Computed values

Formula	Symmetry	System	Functional	Average volume per atom [Å^3/atom]	measured
Pd	Fm-3m	-1.5% biaxial strain in the (111) plane	GFN1-xTB (tight binding)	16	unstrained Pd (Fm-3m): volume = 14.75 Å³/atom (diffraction)
tetragonal YPdAl5	P4/mmm, #123	-	DFT (PBEsol)	18	-
rhombohedral CdSnO3	-	-	DFT (r2SCAN)	13	-
CuSn6Sb2	P-62m	-	PET-OMat-S (machine-learned potential)	27	-